Simulation summary

We ran LDA on marcasite-type FeP₂ (remark: doubtful) and found that its m_h* (harmonic average over directions) is 3.210 mₑ.

When 2H-AgGaO₂ is calculated with PBE, the V/N is 12.5 A^3/atom. As measured, AgGaO2 (Pna21) has a volume of 13.59 Å³/atom (293 K, diffraction).

When Sn₃Se₂S₄ in P-1, triclinic is calculated with PBE+D3(BJ), the V/N is 23.6 A^3/atom.

When HfTi3O8 in Pm (+1% biaxial strain in the (001) plane) is calculated with HSEsol, the calculated lowest direct band-gap energy E_dir is 4.652 eV.

We ran PBEsol on Mg₄GeSiO₈ in F-43m, cubic (in the unit cell of Mg₄PbSiO₈) (remark: without LO-TO splitting) and found that its highest optical phonon frequency at Γ is 700 cm^-1.

When Mg₆As₃Bi in R-3m, rhombohedral is calculated with PBE, the average DOS within approximately ±0.2 eV of the Fermi level is 0.164 states/eV per atom.

When KLiAu₂S₂ in Amm2, orthorhombic (under biaxial strain of +0.8% in the (001) plane) is calculated with PBE (remark: without LO-TO splitting), the highest optical phonon frequency at Γ is 321 cm^-1.

When GaAl₂P₃ in I-4m2, tetragonal (under biaxial strain of +1% in the (100) plane) is calculated with GFN1-xTB (tight binding), the V/N is 22.1 A^3/atom.